Calculated properties

[PBE] Hf1 N3 V1 Zr1 (No. 156) (remark: doubtful): density = 9.201 g cm⁻³, mean nearest-neighbor separation = 2.192 angstrom, lattice parameter a = 3.161 angstrom, cell parameter along the c axis = 15.12 angstrom, ⟨d_NN⟩ (V site, 6-fold coordination) = 2.146 angstrom
[GW (G0W0@PBE)] O2-LiCoO2 (No. 186), (0001)-plane biaxial strain: -2.25%: calculated bandgap = 2.24 eV
[PBE] Mo3 N4 W1 (No. 42): density of states within about 0.4 eV of the Fermi energy = 0.458 states/eV per atom, Γ-point frequency of the computational cell's topmost phonon branch = 606.8 cm⁻¹, energy relative to the ordered C2/m structure = -0.845 meV atom⁻¹
[rSCAN] Sb4 Se3 Te3, nanosheet, in-plane strain: -1.5%, biaxial: E_vac − E_CBM = 4.67 eV
[LAK] Mo1 Se4 Sn1 (No. 187): density of states within about 0.2 eV of the Fermi energy = 0.175 states/eV per atom
[PET-OMat-S (machine-learned potential)] HfZr5N6 (P-6m2): K_0 = 233 GPa
[PBE] Al1 Ga3 N4 (No. 166), (0001)-plane biaxial strain: +0.75%: lattice parameter a = 3.007 angstrom, cell parameter along the c axis = 29.22 angstrom, density = 6.360 g cm⁻³, mean nearest-neighbor separation = 2.111 angstrom, minimum first-shell distance around Al = 2.080 angstrom, largest Al–ligand distance in the first coordination shell = 2.080 angstrom
[r2SCAN+D3(BJ)] cristobalite-type BPO4 (No. 82), (001)-plane biaxial strain: +1.5%: volume per atom = 10.5 Å³/atom [expt.: unstrained BPO4 (I-4): volume = 10.38 Å³/atom (diffraction)]
[PET-OMAD-S (machine-learned potential)] Ca1 Si2 (No. 213): volume per atom = 21.1 Å³/atom [expt.: Ca1 Si2 (P-3m1): volume = 22.25 Å³/atom (diffraction)]
[GW (G0W0@PBEsol)] beta-NaS, (11-20)-plane biaxial strain: -1.5%: calculated bandgap = 2.86 eV
[PBEsol] Hg1 Pb1 S3 Zn1 (No. 156): density = 6.163 g cm⁻³, mean nearest-neighbor separation = 2.483 angstrom, lattice parameter a = 4.013 angstrom, cell parameter along the c axis = 11.00 angstrom, ⟨d_NN⟩ (Pb site, 4-fold coordination) = 2.812 angstrom
[r2SCAN] antifluorite K2Te, pressurized to 4 GPa: volume per atom = 38.0 Å³/atom [expt.: K2Te (Fm-3m) at ambient pressure: volume = 45.15 Å³/atom (diffraction)]
[r2SCAN] Se2 V1, nanosheet, in-plane strain: +1%, biaxial (remark: not the ground state; doubtful): magnetic moment per atom = 0.36 Bohr magnetons per atom
[MACE-MPA-0 (machine-learned potential)] B4 Fe2 Mn1 Pt1 (No. 6): Hill shear modulus = 83.14 GPa, Hill-averaged Young's modulus = 224.7 GPa
[PBE] face-centered cubic Nb: density of states within about 0.2 eV of the Fermi energy = 1.498 states/eV per atom, average band velocity magnitude at E_F = 5.086 10⁵ m/s
[PBEsol] Cr1 Mn1 O6 Sr2 (No. 123): calculated bandgap = 0.00 eV
[PBEsol] Ir1 Ni1 Pt2 Si4 (No. 6), (001)-plane biaxial strain: -4.5%: density of states within about 0.2 eV of the Fermi energy = 0.272 states/eV per atom, E(ε) − E(0) = 66.29 meV atom⁻¹, average in-plane stress (σ_xx + σ_yy)/2 (tensile > 0) = -17.48 GPa
[HSE06@PBE] In6 O12 W1 (No. 148), -1% strain applied along the [11-20] axis: calculated bandgap = 3.60 eV
[PBE] pyrite-type PtP2 (No. 205): K_0 = 176 GPa
[PBE] Ga1 In1 N2 (No. 156): density = 6.346 g cm⁻³, mean nearest-neighbor separation = 2.017 angstrom, lattice parameter a = 3.398 angstrom, cell parameter along the c axis = 5.562 angstrom, ⟨d_NN⟩ (N site, 4-fold coordination) = 2.085 angstrom
[HSE06@PBE] N8 Si5 Zr1 (No. 6), (010)-plane biaxial strain: +3%, cell clamped out of plane: calculated bandgap = 3.53 eV
[SevenNet-0 (machine-learned potential)] Mn2 S1 Se1 (No. 166), (0001)-plane biaxial strain: +4.5%, cell clamped out of plane (remark: without LO-TO splitting): highest phonon wavenumber at q = 0 (without LO–TO splitting) = 225 cm⁻¹
[MACE-MPA-0 (machine-learned potential)] Hf1 O6 Sn1 Sr2 (No. 87), (001)-plane biaxial strain: -1%: volume per atom = 13.6 Å³/atom
[HSE06@PBE] Hf3 O8 Zr1 (No. 115), (110)-plane biaxial strain: +1.6%: calculated direct band gap = 6.398 eV